Simulation summary

Calculations on KSbS₂ (space group C2/c, no. 15) with HSE06+D3 yield a calculated minimum direct band gap of 2.10 eV, a crystal density of 3.47 g/cm^3 and a ΔE vs. competing phases of -22 meV/atom. In experiments on it, the band gap is 1.67 eV (polycrystal, 300 K, database entry flagged as not calculated) and the density is 3.19 g/cm³ (direct density measurement).
With hybrid DFT (HSE06), we obtain for KAuTe (space group Imma, no. 74) a calculated minimum direct band gap of 1.32 eV.
Calculations on Ag₂AuCl₄ (space group Cmmm, no. 65) with hybrid DFT (HSE06) yield a calculated minimum direct band gap of 1.05 eV.
Calculations on Li₂Ge₂Se₅ (space group C2, no. 5) with hybrid DFT (HSE06) yield a calculated minimum direct band gap of 2.51 eV.
Calculations on wurtzite GaAs (space group P63mc) with hybrid DFT (HSE06) yield a calculated minimum direct band gap of 1.35 eV. Experimentally, GaAs (F-43m) has a band gap of 1.42 eV (300 K, bulk).
With hybrid DFT (HSE06), we obtain for BiAu3S3 (space group R3c) a calculated minimum direct band gap of 1.96 eV.
Calculations on FePO₄-II with hybrid DFT (HSE06) yield a calculated minimum direct band gap of 3.42 eV.
Calculations on BaAg₂SnS₄ (space group I222, no. 23) with hybrid DFT (HSE06) yield a calculated minimum direct band gap of 2.08 eV, a crystal density of 4.85 g/cm^3 and a ΔE vs. competing phases of -48 meV/atom. Experiment gives BaAg2SnS4 (I222) a density of 4.994 g/cm³ (orthorhombic, directly measured density).
With hybrid DFT (HSE06), we obtain for Pb₂MgF₆ (space group P3̄, no. 147) a calculated minimum direct band gap of 6.30 eV.
Calculations on Pb₂Hg₄CdF₁₀ (space group I4/mmm, no. 139) with DFT (r2SCAN) yield a calculated minimum direct band gap of 3.00 eV.
Calculations on Cr₄Ge₂O₉ (space group R32, no. 155) with r2SCAN+U yield a calculated minimum direct band gap of 3.08 eV.
With DFT (r2SCAN), we obtain for FeInF6 (space group R-3) a calculated minimum direct band gap of 2.79 eV.
Calculations on K₂BeZnP₂ (space group P6̄m2, no. 187) with hybrid DFT (HSE06) yield a calculated minimum direct band gap of 1.57 eV.
Calculations on Li₂AuCl₃ (space group R3̄m, no. 166) with hybrid DFT (HSE06) yield a calculated minimum direct band gap of 4.79 eV.
With r2SCAN+rVV10, we obtain for Na₂HfI₆ (space group I4/m, no. 87) a calculated minimum direct band gap of 2.46 eV.
With hybrid DFT (HSE06), we obtain for NeLaOBr (space group P4/nmm, no. 129) a calculated minimum direct band gap of 5.65 eV.
With DFT (r2SCAN), we obtain for Eu₂Si₂O₇ (space group C2/m, no. 12) a calculated minimum direct band gap of 0.71 eV.
Calculations on Na₆Ni₃Sn₇O₂₀ (space group P1̄, no. 2) with r2SCANh yield a calculated minimum direct band gap of 3.39 eV and a crystal density of 5.30 g/cm^3.
Calculations on NaSnCl₃ (space group R3m, no. 160) with hybrid DFT (HSE06) yield a calculated minimum direct band gap of 5.09 eV.
With hybrid DFT (HSE06), we obtain for Tl₆ThI₁₀ (space group P1̄, no. 2) a calculated minimum direct band gap of 3.13 eV.
Calculations on TaI₃Br (space group P1̄, no. 2) with hybrid DFT (HSE06) yield a calculated minimum direct band gap of 1.67 eV and a calculated band-gap energy (incl. SOC) of 1.41 eV.
Calculations on FePS₄ (space group I222, no. 23) with r2SCAN+rVV10 yield a calculated minimum direct band gap of 1.17 eV.
With hybrid DFT (HSE06), we obtain for K2NaCoCl6 (space group C2/m) a calculated minimum direct band gap of 3.17 eV.
With hybrid DFT (HSE06), we obtain for TmBS3 (space group P63/m) (remark: 4f levels left out) a calculated minimum direct band gap of 2.98 eV.
With hybrid DFT (HSE06), we obtain for Zn3SnO2N2 (space group Pm) a calculated minimum direct band gap of 1.02 eV.
With r2SCAN+U+rVV10, we obtain for FeVO3 (space group R-3) a calculated minimum direct band gap of 0.73 eV.
Calculations on BaFe₂O₄ (space group Cmc2₁, no. 36) with DFT (r2SCAN) yield a calculated minimum direct band gap of 2.72 eV.
With hybrid DFT (HSE06), we obtain for wurtzite AlP (space group P63mc) a calculated minimum direct band gap of 3.24 eV. In experiments on AlP (zincblende, F-43m), the smallest direct gap is 3.62 eV (300 K, excitonic gap, photoluminescence).
With r2SCAN+rVV10, we obtain for ordered K₀.₅Na₀.₅Te (space group P6₃/mmc, no. 194) a calculated minimum direct band gap of 0.60 eV.
With hybrid DFT (HSE06), we obtain for alpha-GeTe (space group R3m) a calculated minimum direct band gap of 0.96 eV and a calculated band-gap energy (incl. SOC) of 0.63 eV. As measured, it has an optical gap of 0.8 eV (crystalline, approximate absorption edge, probably Burstein-shifted above the true gap).
With HSEsol, we obtain for K₃Ag₃As₂ (space group R3̄m, no. 166) a calculated minimum direct band gap of 1.67 eV, a crystal density of 4.51 g/cm^3 and a ΔE vs. competing phases of -50 meV/atom.
With hybrid DFT (HSE06), we obtain for CsRuF3 (space group Pm-3m) a calculated minimum direct band gap of 2.79 eV.